{"formula": "Hf2TiMoSi4", "sg": "Pmmm", "xc": "GGA-PBE", "volume per atom [Å³ per atom]": 16.0}
{"formula": "cubic perovskite BaTiO3", "xc": "PET-MAD-S 1.6 (machine-learned potential)", "volume per atom [Å³ per atom]": 12.7, "observed": "volume = 13.14 Å³/atom (298 K, diffraction)"}
{"formula": "tetragonal Fe2Co3Ag3", "sg": "P4mm, no. 99", "xc": "PET-OMat-S (machine-learned potential)", "volume per atom [Å³ per atom]": 13.9}
{"formula": "rhombohedral In2AsSb", "sg": "R3m, no. 160", "xc": "SevenNet-l3i5 (machine-learned potential)", "volume per atom [Å³ per atom]": 33.1}
{"formula": "211 MAX phase Hf2AlC", "xc": "r²SCAN", "remark": "doubtful", "volume per atom [Å³ per atom]": 16.5}
{"formula": "rhombohedral MgZn4O5", "sg": "R3m, no. 160", "case": "pressurized to 10 GPa", "xc": "GGA-PBE", "volume per atom [Å³ per atom]": 11.6}
{"formula": "orthorhombic HfGeO4", "sg": "Cmmm, no. 65", "case": "+1% biaxial strain parallel to (001)", "xc": "DFT-LDA", "volume per atom [Å³ per atom]": 10.8, "observed": "unstrained HfGeO4 (I41/a): volume = 10.34 Å³/atom (diffraction)"}
{"formula": "Li2CdGe", "sg": "P-6m2", "xc": "r²SCAN", "volume per atom [Å³ per atom]": 18.7}
{"formula": "monoclinic Cd3Hg3S4Se2", "sg": "Cm, no. 8", "case": "+1.6% strain applied along the [100] axis", "xc": "GGA-PBEsol", "volume per atom [Å³ per atom]": 26.3}
{"formula": "YAlN2", "sg": "I41/amd", "xc": "GGA-PBE", "volume per atom [Å³ per atom]": 12.1}
{"formula": "GaAlAsSb", "sg": "R3m", "xc": "GGA-PBE", "volume per atom [Å³ per atom]": 26.9}
{"formula": "NiAs-type MoN", "sg": "P63/mmc, no. 194", "case": "+2.25% biaxial strain parallel to (11-20)", "xc": "PET-OMAD-S (machine-learned potential)", "volume per atom [Å³ per atom]": 10.1, "observed": "unstrained MoN (P63mc): volume = 10.01 Å³/atom (diffraction)"}